Calculated properties

TaNS in Pmmn
functional: r²SCAN+rVV10
energy above competing phases: -1 meV/atom

BaK$_4$P$_2$Se in I4/mcm, #140
functional: r²SCAN with spin-orbit coupling
spin splitting at the valence edge in r2SCAN: 0.000 meV
Rashba coefficient of the valence edge in r2SCAN: 0.00 eV Å
spin splitting at the conduction edge in r2SCAN: 0.000 meV
Rashba coefficient of the conduction edge in r2SCAN: 0.00 eV Å
valley splitting of the valence edge in r2SCAN: 0.000 meV

MoAgCsS$_4$ in I$\bar{4}$, #82
functional: DD-r²SCANH with spin-orbit coupling
excess of the least direct gap over the band gap by DD-r2SCANH: 0.17 eV

RhAsO in Pca2$_1$, #29
functional: HSE06
calculated least direct gap: 2.51 eV

Sc4Pd3Pt in Im-3m, wavelength: 633, thickness: 10
functional: PBEsol
least plasma energy over polarisations: 6.27 eV
ratio of the second-greatest to the greatest of the three principal plasma energies: 1
reflectance at 633 nm: 57 %
plasmonic quality −ε1/ε2 at 633 nm: 0.84
lightness L*: 69
redness a*: 9

magnesium monosulfide in F$\bar{4}$3m, #216
functional: r²SCAN
volume: 22.7 Å³/atom
expt.: MgS (Fm-3m): volume 17.61 Å³/atom (diffraction)

Ni3CoO4 in Cmmm
functional: r²SCAN+U
density: 6.69 g/cm³
energy above competing phases: 4 meV/atom

As$_8$O$_{11}$ in P1, #1
functional: r²SCAN with independent particles and G0W0's gap, at long wavelengths
long-wave birefringence by independent particles: 0.087
long-wave refractive index by independent particles: 1.90

RbLi3Cl4 in Pmmm
functional: the learned potential PET-MAD
height above the crystal of the lowest other structure found, as a learned potential alone relaxes both: -31 meV per atom

BiPb$_2$O$_2$ in P2$_1$/m, #11
functional: HSE06
calculated least direct gap: 0.89 eV

PtSr$_2$ in Fm$\bar{3}$m, #225
functional: r²SCAN
net magnetic moment: 0.00 μB/atom

K2TiCl6 in I4/m
functional: r²SCAN+rVV10
net magnetic moment: 0.00 μB/atom

AuGeSb$_2$Se$_5$ in P2/m, #10
functional: HSE06
calculated band gap: 0.49 eV

Nb6AlSn in Pm-3
functional: r²SCAN
remark: the magnetic order is undecided
largest atomic moment: 0.11 μB
magnetisation: 0.11 T
size of the spin polarisation at Fermi level: 6 %
lead of parallel spins over the best other order: 0.7 meV per magnetic atom

barium metaphosphate in P2$_1$/c, #14
functional: r²SCAN+rVV10
density: 3.96 g/cm³
energy above competing phases: -27 meV/atom
cohesive energy: 5.72 eV/atom
expt.: BaP2O6 (amorphous): density 3.66 g/cm³ (melt-quenched glass)

Rh$_2$CoH$_8$ in P4/mmm, #123
functional: r²SCAN
net magnetic moment: 0.08 μB/atom